Simulation summary

compound  symmetry  case  functional  remark  result  observed
RhCu<sub>4</sub>Al<sub>5</sub>  P4/mmm, tetragonal  -  HSE06 hybrid DFT  doubtful: it includes the strain energy of another functional's geometry  energy of formation -0.41 eV per atom  -
TiWCAs  P6<sub>3</sub>mc, hexagonal  -  HSE12+SOC  -  calculated band gap 0.00 eV  -
LiFeSn2O6  R3  -  r2SCAN meta-GGA  not the ground state  volume 11.2 Å³ per atom  -
α-Sr<sub>2</sub>VO<sub>4</sub>  -  +1.6% biaxial strain in the (100) plane  DFT (PBEsol)  -  volume 13.1 Å³ per atom  unstrained Sr2VO4 (I4/mmm): volume = 13.22 Å³/atom (diffraction)
MgYIn2O  P4/mmm  -  r2SCAN meta-GGA  -  density of states within about 0.4 eV of the Fermi level 0.425 states/eV per atom; highest zone-centre vibration of the computed cell 376.7 cm⁻¹  -
WTiS<sub>2</sub>Se<sub>2</sub>  P3m1, trigonal  -  DFT-LDA  -  density of states within about 0.2 eV of the Fermi level 0.280 states/eV per atom  -
MgZnS<sub>2</sub>  Pna2<sub>1</sub>, orthorhombic  -  HSE06 hybrid DFT  -  volume 21.3 Å³ per atom  -
MoGeO<sub>2</sub>  R-3m, rhombohedral  -  WC  doubtful  density of states within about 0.2 eV of the Fermi level 0.338 states/eV per atom  -
hexagonal TiB<sub>2</sub>  -  -  DFT (PBEsol)  -  energy of formation -1.13 eV per atom  formation enthalpy = -1.0109 eV/atom (298 K)
Ti<sub>3</sub>Ta<sub>2</sub>NbMo<sub>3</sub>Al<sub>3</sub>  Cmm2, orthorhombic  -  r2SCAN meta-GGA  -  density 8.171 g/cm³; mean distance to the nearest neighbour 2.746 Å; lattice constant a 4.626 Å; lattice constant b 13.88 Å; lattice constant c 6.123 Å; mean distance from Nb to its 14 nearest neighbours 2.965 Å  -
VCrIr<sub>3</sub>Mn<sub>3</sub>  P-6m2, hexagonal  +2% uniaxial strain along [11-20]  r2SCAN-L  -  density of states within about 0.2 eV of the Fermi level 1.418 states/eV per atom; energy relative to the unstrained cell 5.397 meV/atom; uniaxial stress, positive in tension 6.551 GPa  -
ZnMg3  P-6m2  -  r2SCAN meta-GGA  -  volume 20.3 Å³ per atom  -